{"compound": "dyscrasite (Ag3Sb)", "space_group": "Pmm2, No. 25", "method": "PET-OMAD-S (machine-learned potential)", "energy of formation [eV per atom]": 0.1, "measured": "formation enthalpy = 0.002179 eV/atom (298.15 K, solid-state galvanic cell)"}
{"compound": "PdNiSi2", "space_group": "Pmc2_1, No. 26", "method": "DFT-PBEsol", "energy of formation [eV per atom]": -0.6}
{"compound": "Hf3S3TeSe2", "space_group": "P31m, No. 157", "method": "MACE-MPA-0 (machine-learned potential)", "remark": "doubtful: it includes the strain energy of another functional's geometry", "energy of formation [eV per atom]": -1.4}
{"compound": "In2BAs3", "space_group": "P3m1, No. 156", "method": "PBE+D3(BJ)", "remark": "doubtful: it includes the strain energy of another functional's geometry", "energy of formation [eV per atom]": 0.2}
{"compound": "Hf6O", "space_group": "P-31c, No. 163", "method": "DFT (LDA)", "remark": "doubtful: it includes the strain energy of another functional's geometry", "energy of formation [eV per atom]": -0.9}
{"compound": "TiVSi4", "space_group": "F222, No. 22", "method": "WC", "remark": "doubtful: it includes the strain energy of another functional's geometry", "energy of formation [eV per atom]": -0.6}
{"compound": "CsSnICl2", "space_group": "P4/mmm", "method": "DFT-PBEsol", "energy of formation [eV per atom]": -1.3}
{"compound": "WGeSi", "space_group": "Cmmm, No. 65", "method": "DFT-PBEsol", "remark": "doubtful: it includes the strain energy of another functional's geometry", "energy of formation [eV per atom]": -0.2}